Within SevenNet-0 (machine-learned potential), monoclinic AgSeO2F in P21/m, no. 11 is found to have a softest optical mode frequency at q = 0 (negative if unstable) of -26.51 cm^-1.
Within DFT-PBEsol, trigonal calcium vanadium oxide CaV2O6 in P-31m, no. 162 (in the unit cell of SrV2O6) is found to have a calculated lowest direct bandgap of 1.914 eV.
Within DFT (r2SCAN), monoclinic ordered Hf2.5Zr0.5S in C2, no. 5 is found to have a ΔH_f of -0.72 eV atom⁻¹.
tetragonal AgCu2AsSe4 in P-42m, no. 111 was studied in DFT (r2SCAN) (remark: doubtful: it relaxed to a cell whose proportions differ from the given one's by over 8%), where its density of states N(E) averaged over approximately E_F ± 0.2 eV equals 0.578 states/eV per atom.
tetragonal Hf-Fe-Al compound HfFe2Al in P4/mmm, no. 123 (P4/mmm ordered phase, 67% dissimilar pairs) was studied in TM, where its calculated energy gap equals 0.00 eV.
Within WC, trigonal ZrTaS2Te2 in P3m1, no. 156 (uniaxial ε_[1-100] = -3.6%, ε_⊥ = 0) is found to have a density of states N(E) averaged over approximately E_F ± 0.2 eV of 0.576 states/eV per atom.
Ta3SnC in Cmcm was studied in DFT-PBEsol, where its Debye temperature (elastic) equals 291.1 K.
Within DFT (r2SCAN), rhombohedral ordered YTe0.5S0.5 in R-3m, no. 166 is found to have an isotropic aggregate V_P of 4.846 km/s, a v_t (polycrystal) of 2.671 km/s and a Debye temperature (elastic) of 302.9 K.
Tl4F3Br in Pmmm was studied in WC, where its hole eff. mass (directional harmonic avg.) equals 0.388 mₑ.
tetragonal Fe-Co-Zn-Sn compound FeCo4Zn2Sn in P4/mmm, no. 123 was studied in MACE-MPA-0 (machine-learned potential), where its bulk modulus K equals 173 GPa.
Within DFT (r2SCAN), hexagonal Ba3RhC3N3 in P63/m, no. 176 (ε_[11-20] = +1.6%, uniaxial) is found to have a hole eff. mass (directional harmonic avg.) of 1.456 mₑ, a strain energy of 0.993 meV atom⁻¹ and a uniaxial stress σ (positive in tension) of 1.024 GPa.
Within DFT-PBEsol, NbCo2 in P63/mmc (-1% uniaxial strain along [0001]) is found to have an average volume per atom of 12.2 Å^3/atom. Experiment gives unstrained NbCo2 (Fd-3m) a volume of 12.95 Å³/atom (diffraction).
Within DFT-PBEsol, cubic cadmium oxide CdO in Fm-3m, no. 225 (under biaxial strain of -0.8% in the (001) plane) is found to have a density of states N(E) averaged over approximately E_F ± 0.2 eV of 0.190 states/eV per atom, an average Fermi velocity of 2.321 10⁵ m/s, a strain energy of 1.189 meV atom⁻¹ and a mean biaxial stress (tension positive) of -1.762 GPa.
Within r2SCAN+SOC, tetragonal gold lithium germanide Au4Li4Ge in I4/mmm, no. 139 is found to have a ΔH_f of -0.37 eV atom⁻¹.
rhombohedral strontium titanium oxide SrTiO3 in R3c, no. 161 was studied in DFT (LDA), where its calculated lowest direct bandgap equals 2.036 eV. In experiments on SrTiO3 (cubic perovskite), the smallest direct gap is 3.75 eV (Γ-Γ).
monoclinic CCl3F3Si in C2/m, no. 12 (ε_[100] = +1.6%, uniaxial) was studied in r2SCAN+D3(BJ)-ATM, where its calculated lowest direct bandgap equals 6.878 eV.
tetragonal hafnium tin oxide HfSnO4 in P-4m2, no. 115 (at a pressure of 12 GPa) was studied in GW (G0W0 from PBE), where its calculated energy gap equals 3.48 eV.
MgCd3Se4 in C2/m was studied in hybrid DFT (HSE06), where its unit-cell parameter a equals 13.22 Å, its lattice constant b equals 3.985 Å, its c equals 6.902 Å, its density equals 6.283 g/cm^3, its average nearest-neighbor distance ⟨d_NN⟩ equals 2.790 Å and its ∠(a, c) of the conventional cell equals 100.0 deg.
Within DD-r2SCANH, tetragonal LaCuOS in P4/nmm, no. 129 (in the unit cell of LaCuOSe) is found to have a calculated lowest direct bandgap of 3.053 eV. Measurements on unstrained LaCuOS (P4/nmm) find a band gap of 3.1 eV (298 K).
Within PET-OMat-S (machine-learned potential), tetragonal Mo-Zr compound Mo4Zr in I4/m, no. 87 is found to have an average volume per atom of 16.8 Å^3/atom.
Within PET-OMAD-S (machine-learned potential), Mg2C in Fm-3m is found to have an isotropic aggregate V_P of 8.846 km/s, a v_t (polycrystal) of 5.489 km/s and a Debye temperature (elastic) of 759.8 K.
Within hybrid DFT (HSE06), DyHgPb in F-43m is found to have a calculated energy gap of 0.00 eV.
trigonal barium cadmium gold arsenide BaCdAu2As2 in P-3m1, no. 164 was studied in EV93, where its density of states N(E) averaged over approximately E_F ± 0.2 eV equals 0.257 states/eV per atom.
MgBi2O6 in Cmmm was studied in SOGGA, where its ΔH_f equals -1.27 eV atom⁻¹.
Within TM, Sm3S4 in I-43d (remark: doubtful: it includes the strain energy of another functional's geometry) is found to have a ΔH_f of -2.28 eV atom⁻¹.
Within hybrid DFT (HSE06), tetragonal BaCdAsF in P4/nmm, no. 129 (ε_[001] = -1.5%, uniaxial) is found to have a conduction-band effective mass of 0.25 mₑ.
Within DFT (r2SCAN), cubic Pu-Zn compound PuZn2 in Fd-3m, no. 227 is found to have a density of states N(E) averaged over approximately E_F ± 0.2 eV of 1.445 states/eV per atom, a spin polarisation in the vicinity of the Fermi level of 63.09 % and a largest on-site spin moment of 5.313 Bohr magnetons.
hexagonal plutonium fluoride PuF3 in P63/mmc, no. 194 (ε_[11-20] = +2.4%, uniaxial) was studied in DFT-PBEsol, where its net magnetization equals 1.25 Bohr magnetons per atom.
Within DFT-PBEsol, Ni4HfSi3 in Cmm2 is found to have a density of 8.111 g/cm^3, an average nearest-neighbor distance ⟨d_NN⟩ of 2.378 Å, a unit-cell parameter a of 5.148 Å, a lattice constant b of 7.100 Å and a ⟨d_NN⟩ (Hf site, 10-fold coordination) of 2.707 Å.
CsScTe2 in P63/mmc was studied in DFT (r2SCAN), where its softest optical mode frequency at q = 0 (negative if unstable) equals 29.29 cm^-1.
Within DFT (r2SCAN), trigonal iridium cobalt nickel germanide IrCo3Ni4Ge4 in P3m1, no. 156 is found to have a density of states N(E) averaged over approximately E_F ± 0.4 eV of 0.583 states/eV per atom, a spin polarisation in the vicinity of the Fermi level of -24.26 % and a largest on-site spin moment of 1.471 Bohr magnetons.
Within r2SCAN+D3(BJ), trigonal ordered GaSe0.625S0.375 in P3m1, no. 156 (under biaxial strain of -1% in the (0001) plane) is found to have an average volume per atom of 23.0 Å^3/atom.